Simulation summary

Crystal & Symmetry & System & Theory & Result & experiment \\
\hline
trigonal TaWS₃Se & P3m1 & - & r2SCAN+D3(BJ) & C33 57.04 GPa; C44 12.08 GPa; Hill-averaged Poisson ratio 0.245 & - \\
trigonal Cd₂Hg₂SSe₃ & P3m1 & - & r2SCAN & C33 83.39 GPa; C44 12.02 GPa; Hill-averaged Poisson ratio 0.376; longitudinal wave speed cL in a polycrystal 3.309 km s⁻¹; aggregate shear-wave velocity VS 1.476 km s⁻¹; elastic Debye temperature θD 162.6 K & - \\
hexagonal rubidium ytterbium selenide (RbYbSe₂) & P6₃/mmc & on the lattice of KYbSe2 & r2SCAN & C33 90.49 GPa; C44 34.46 GPa; Hill-averaged Poisson ratio 0.264; longitudinal wave speed cL in a polycrystal 3.873 km s⁻¹; aggregate shear-wave velocity VS 2.193 km s⁻¹; elastic Debye temperature θD 239.1 K & - \\
Ba2SrBr6 & P-62m & - & HSE06 & C33 42.55 GPa; C44 15.60 GPa; Hill-averaged Poisson ratio 0.316; longitudinal wave speed cL in a polycrystal 3.163 km s⁻¹; aggregate shear-wave velocity VS 1.640 km s⁻¹; elastic Debye temperature θD 170.8 K & - \\
La2O3 & P-3m1 & on the lattice of Pu2O3 & PBEsol & C33 198.7 GPa; C44 93.74 GPa; Hill-averaged Poisson ratio 0.361; longitudinal wave speed cL in a polycrystal 6.151 km s⁻¹; aggregate shear-wave velocity VS 2.865 km s⁻¹; elastic Debye temperature θD 398.4 K & unstrained La2O3 (P-3m1): Debye temperature 433 K \\
rhombohedral rubidium indium sulfide (RbInS₂) & R-3m & - & PBEsol & C33 84.46 GPa; C44 24.88 GPa; Hill-averaged Poisson ratio 0.287; longitudinal wave speed cL in a polycrystal 4.245 km s⁻¹; aggregate shear-wave velocity VS 2.320 km s⁻¹; elastic Debye temperature θD 264.1 K & - \\
trigonal ordered Sc₄.₅In₁.₅N & P-3m1 & - & PBEsol & C33 186.0 GPa; C44 55.91 GPa; Hill-averaged Poisson ratio 0.221; longitudinal wave speed cL in a polycrystal 5.948 km s⁻¹; aggregate shear-wave velocity VS 3.558 km s⁻¹; elastic Debye temperature θD 441.3 K & - \\
tetragonal magnesium nickel boride (MgNi₂B₂) & I4/mmm & - & PBEsol & C33 328.2 GPa; C44 97.37 GPa; Hill-averaged Poisson ratio 0.299; longitudinal wave speed cL in a polycrystal 7.539 km s⁻¹; aggregate shear-wave velocity VS 4.038 km s⁻¹; elastic Debye temperature θD 629.0 K & - \\
tetragonal HfPd₉Ga₂ intermetallic & P4/mmm & on the lattice of HfPd9Sn2 & r2SCAN & C33 149.8 GPa; C44 61.36 GPa; Hill-averaged Poisson ratio 0.345; longitudinal wave speed cL in a polycrystal 4.096 km s⁻¹; aggregate shear-wave velocity VS 1.992 km s⁻¹; elastic Debye temperature θD 264.8 K & - \\
rhombohedral barium indium oxide (BaIn₂O₄) & R-3m & - & vdW-DF2 & C33 157.5 GPa; C44 36.16 GPa; Hill-averaged Poisson ratio 0.349 & - \\
tetragonal WAu₄ intermetallic & I4/m & - & r2SCAN & C33 209.1 GPa; C44 32.22 GPa; Hill-averaged Poisson ratio 0.421; longitudinal wave speed cL in a polycrystal 3.483 km s⁻¹; aggregate shear-wave velocity VS 1.284 km s⁻¹; elastic Debye temperature θD 168.8 K & - \\
Zr2RuGe2 & P4/mbm & - & PBEsol & C33 241.9 GPa; C44 109.4 GPa; Hill-averaged Poisson ratio 0.291; longitudinal wave speed cL in a polycrystal 5.790 km s⁻¹; aggregate shear-wave velocity VS 3.144 km s⁻¹; elastic Debye temperature θD 405.4 K & - \\
La2Ir4GaSi3 & P-4m2 & - & PBEsol & C33 262.1 GPa; C44 73.17 GPa; Hill-averaged Poisson ratio 0.346; longitudinal wave speed cL in a polycrystal 4.732 km s⁻¹; aggregate shear-wave velocity VS 2.295 km s⁻¹; elastic Debye temperature θD 295.7 K & - \\
hexagonal indium nickel aluminum germanide (In₃NiAl₃Ge₂) & P-62m & - & HSE06 & C33 129.0 GPa; C44 38.01 GPa; Hill-averaged Poisson ratio 0.316; longitudinal wave speed cL in a polycrystal 4.339 km s⁻¹; aggregate shear-wave velocity VS 2.250 km s⁻¹; elastic Debye temperature θD 282.2 K & - \\
LiCaBN2 & I-4m2 & - & r2SCAN & C33 97.93 GPa; C44 4.91 GPa; Hill-averaged Poisson ratio 0.415; longitudinal wave speed cL in a polycrystal 6.759 km s⁻¹; aggregate shear-wave velocity VS 2.580 km s⁻¹; elastic Debye temperature θD 344.8 K & - \\
rhombohedral Ag₄Al intermetallic & R-3m & - & PBEsol & C33 189.8 GPa; C44 31.39 GPa; Hill-averaged Poisson ratio 0.364; longitudinal wave speed cL in a polycrystal 4.159 km s⁻¹; aggregate shear-wave velocity VS 1.922 km s⁻¹; elastic Debye temperature θD 253.5 K & - \\
Pt2Cu3 & I4/mmm & - & r2SCAN & C33 202.0 GPa; C44 110.6 GPa; Hill-averaged Poisson ratio 0.362; longitudinal wave speed cL in a polycrystal 4.374 km s⁻¹; aggregate shear-wave velocity VS 2.031 km s⁻¹; elastic Debye temperature θD 289.4 K & - \\
hexagonal NbRh₃ intermetallic & P6₃/mmc & - & r2SCAN & C33 519.8 GPa; C44 118.5 GPa; Hill-averaged Poisson ratio 0.282; longitudinal wave speed cL in a polycrystal 6.311 km s⁻¹; aggregate shear-wave velocity VS 3.479 km s⁻¹; elastic Debye temperature θD 473.9 K & - \\
rhombohedral C₆H₁₈B₃Cl₆N₃Ge₃ & R3c & - & r2SCAN+D3(BJ) & C33 14.20 GPa; C44 4.27 GPa; Hill-averaged Poisson ratio 0.277 & - \\
hexagonal Ba₅Mg₆ intermetallic & P-6m2 & - & PBEsol & C33 37.63 GPa; C44 5.46 GPa; Hill-averaged Poisson ratio 0.292; longitudinal wave speed cL in a polycrystal 2.977 km s⁻¹; aggregate shear-wave velocity VS 1.612 km s⁻¹; elastic Debye temperature θD 159.1 K & - \\
tetragonal Ti₂MnRh₂PdGa₂ & P-4m2 & - & PBEsol & C33 263.6 GPa; C44 111.0 GPa; Hill-averaged Poisson ratio 0.326; longitudinal wave speed cL in a polycrystal 5.871 km s⁻¹; aggregate shear-wave velocity VS 2.984 km s⁻¹; elastic Debye temperature θD 417.5 K & - \\
YCo2NiGa4 & R-3m & - & r2SCAN & C33 172.7 GPa; C44 60.42 GPa; Hill-averaged Poisson ratio 0.295; longitudinal wave speed cL in a polycrystal 5.129 km s⁻¹; aggregate shear-wave velocity VS 2.765 km s⁻¹; elastic Debye temperature θD 373.8 K & - \\
rhombohedral As₄Te₃ & R-3m & - & r2SCAN & C33 22.90 GPa; C44 26.06 GPa; Hill-averaged Poisson ratio 0.228; longitudinal wave speed cL in a polycrystal 3.192 km s⁻¹; aggregate shear-wave velocity VS 1.895 km s⁻¹; elastic Debye temperature θD 209.3 K & - \\
rhombohedral Ta₆Pt₇ intermetallic & R-3m & - & PBEsol & C33 480.2 GPa; C44 34.16 GPa; Hill-averaged Poisson ratio 0.359; longitudinal wave speed cL in a polycrystal 4.455 km s⁻¹; aggregate shear-wave velocity VS 2.089 km s⁻¹; elastic Debye temperature θD 276.0 K & - \\
trigonal TiMoSi₂C₄ & P3m1 & - & r2SCAN & C33 365.8 GPa; C44 66.91 GPa; Hill-averaged Poisson ratio 0.305; longitudinal wave speed cL in a polycrystal 8.640 km s⁻¹; aggregate shear-wave velocity VS 4.580 km s⁻¹; elastic Debye temperature θD 671.5 K & - \\
hexagonal Ba₄PdCuZn₂ intermetallic & P-6m2 & - & r2SCAN+D3(BJ) & C33 20.55 GPa; C44 3.38 GPa; Hill-averaged Poisson ratio 0.350; longitudinal wave speed cL in a polycrystal 2.283 km s⁻¹; aggregate shear-wave velocity VS 1.095 km s⁻¹; elastic Debye temperature θD 110.0 K & - \\
chalcopyrite silver gallium telluride & - & - & r2SCAN & C33 59.00 GPa; C44 24.76 GPa; Hill-averaged Poisson ratio 0.328; longitudinal wave speed cL in a polycrystal 3.473 km s⁻¹; aggregate shear-wave velocity VS 1.758 km s⁻¹; elastic Debye temperature θD 187.5 K & longitudinal speed of sound 2.99 km/s, Debye temperature 212 K (chalcopyrite) \\
tetragonal hafnium molybdenum germanide (Hf₂MoGe₂) & P4/mbm & - & PBEsol & C33 262.0 GPa; C44 129.0 GPa; Hill-averaged Poisson ratio 0.266; longitudinal wave speed cL in a polycrystal 5.086 km s⁻¹; aggregate shear-wave velocity VS 2.870 km s⁻¹; elastic Debye temperature θD 369.4 K & - \\
tetragonal WB (tungsten monoboride) & I4₁/amd & on the lattice of MnB & r2SCAN & C33 1472 GPa; C44 461.1 GPa; Hill-averaged Poisson ratio 0.279; longitudinal wave speed cL in a polycrystal 8.316 km s⁻¹; aggregate shear-wave velocity VS 4.602 km s⁻¹; elastic Debye temperature θD 751.1 K & - \\
tetragonal HfZrAg intermetallic & P4/nmm & - & r2SCAN & C33 147.1 GPa; C44 66.65 GPa; Hill-averaged Poisson ratio 0.317; longitudinal wave speed cL in a polycrystal 4.213 km s⁻¹; aggregate shear-wave velocity VS 2.181 km s⁻¹; elastic Debye temperature θD 264.3 K & - \\
Pd7Cu & I4/mmm & - & r2SCAN & C33 222.7 GPa; C44 72.53 GPa; Hill-averaged Poisson ratio 0.373; longitudinal wave speed cL in a polycrystal 4.653 km s⁻¹; aggregate shear-wave velocity VS 2.096 km s⁻¹; elastic Debye temperature θD 288.5 K & - \\
rhombohedral Cd₃Hg₂STe₄ & R3m & - & r2SCAN & C33 70.64 GPa; C44 12.00 GPa; Hill-averaged Poisson ratio 0.351; longitudinal wave speed cL in a polycrystal 3.101 km s⁻¹; aggregate shear-wave velocity VS 1.486 km s⁻¹; elastic Debye temperature θD 154.6 K & - \\